Calculated properties

| crystal | symmetry | method | volume [Å³/atom] | experiment |
|---|---|---|---|---|
| antifluorite sodium selenide | #225 | LDA | 24.4 | volume 26.31 Å³/atom (diffraction) |
| AuAg2Sn | #164 | PBEsol+D3(BJ) | 18.0 | - |
| K2O6BrCl | #160 | r2SCAN | 16.4 | - |
| TiMoCu2 | #47 | PBEsol | 13.4 | - |